crystal & symmetry & case & theory & remark & result & observed \\
\hline
Sr$_{2}$ZrRuO$_{6}$ & P4/mmm & - & PBE & - & spin polarisation of the electronic states near the Fermi level -59.09 % & - \\
Mn$_{2}$Co$_{2}$N & Cmmm & - & PBE & doubtful & spin polarisation of the electronic states near the Fermi level 25.98 % & - \\
NaNiO$_{2}$ & Cmcm & in the ferromagnetic phase & LDA & - & spin polarisation of the electronic states near the Fermi level 68.74 %; maximum spin magnetic moment on a single atom 0.690 μB & NaNiO2 (monoclinic Jahn-Teller distorted layered structure, C2/m): ordered moment = 1 μB (powder, for Ni, neutron diffraction) \\
La$_{2}$MnAlO$_{6}$ & P4/mmm & under 12 GPa pressure & vdW-DF-cx & doubtful & spin polarisation of the electronic states near the Fermi level -51.66 %; maximum spin magnetic moment on a single atom 2.882 μB & - \\